DFT results

* cubic SbRh3 [Pm-3m], +2.4% biaxial strain in the (001) plane, other dimensions held: DFT (LDA) calculated band gap 0.00 eV
* monoclinic ordered Zr0.5Ti0.5O2 [C2], +3% biaxial strain in the (001) plane, other dimensions held: DFT-HSE06 calculated smallest direct gap 4.888 eV; vs measured: unstrained Zr0.5Ti0.5O2 (alloy, Pbcn): band gap = 3.65 eV (diffuse reflectance at room temperature)
* tetragonal Y6Pd2LiAg3 [I4mm]: MACE-MPA-0 (machine-learned potential) volume 23.6 Å³ per atom
* monoclinic Sr4ZnCuO6 [C2/m]: DFT-PBEsol (remark: doubtful) electron effective mass 1.96 electron masses
* tetragonal Pt2Si, -2.4% biaxial strain in the (100) plane: DFT-r2SCAN lowest optical phonon at the zone centre (negative if imaginary) 153.3 cm⁻¹
* tetragonal ordered Mg0.75Zn0.25O [P4/mmm], -3% uniaxial strain along [100]: B1WC calculated smallest direct gap 5.084 eV
* tetragonal Zr2TiCu [P4/mmm]: DFT (LDA) (remark: without LO-TO splitting) highest zone-center phonon 245 cm⁻¹
* monoclinic Li4Zr2Se3S3 [Cm]: DFT-PBEsol (remark: doubtful) β of the conventional cell 95.74 °
* trigonal HfSnSe3Te [P3m1]: optB88-vdW bulk modulus 31 GPa
* cubic ordered Ba0.25Ca0.75O [Pm-3m]: DFT-PBEsol formation energy -2.76 eV per atom
* rhombohedral Sn3CdSSe3 [R3m]: revPBE0 calculated band gap 0.94 eV
* tetragonal Sc4SiSe3 [I4/mmm], +1% uniaxial strain along [100]: DFT-PBEsol volume 19.8 Å³ per atom
* tetragonal YRu2Zn2C [P4/mmm]: optPBE-vdW formation energy -0.30 eV per atom
* HgZn2SeTe2 [Imm2]: DFT-PBEsol calculated band gap 0.20 eV
* tetragonal Sn2NbTe2 [I4/mmm]: HSE06+D3(BJ) density of states within about 0.2 eV of the Fermi level 0.405 states/eV per atom
* SrY2F8 [C2/m]: PET-MAD-S 1.6 (machine-learned potential) (remark: without LO-TO splitting) highest zone-center phonon 457 cm⁻¹
* cubic Ta2MoAu [Fm-3m]: MACE-MPA-0 (machine-learned potential) lowest optical phonon at the zone centre (negative if imaginary) 125.8 cm⁻¹
* tetragonal InMnP [P4/nmm], on the lattice of MgMnP: DFT-HSE06 density of states within about 0.2 eV of the Fermi level 0.336 states/eV per atom, spin polarisation near the Fermi level -11.74 %, largest spin moment on one atom 3.752 μB
* cinnabar-type HgTe: DFT-r2SCAN calculated band gap 0.96 eV; vs measured: HgTe (phase not stated): band gap = 0.0 eV (zero-gap material)
* monoclinic BaSrRuCdO6 [Cm]: DFT-HSE06 magnetic moment 0.20 μB per atom
* tetragonal YNbO4 [I41/a], +0.8% biaxial strain in the (001) plane: DFT-PBEsol static dielectric constant 20.6
* Ge2STe [R3m], at 2 GPa: r²SCAN+rVV10 lattice constant a 3.949 Å, lattice constant c 20.05 Å, density 5.612 g/cm³, mean distance to the nearest neighbour 2.666 Å
* orthorhombic HfV3C4 [Pmm2]: DFT-HSE06 density of states within about 0.2 eV of the Fermi level 0.341 states/eV per atom
* tetragonal Sc6Co2Ni3Pt [I4mm]: PET-OMat-S (machine-learned potential) transverse speed of sound in a polycrystal 2.493 km/s, elastic Debye temperature 330.3 K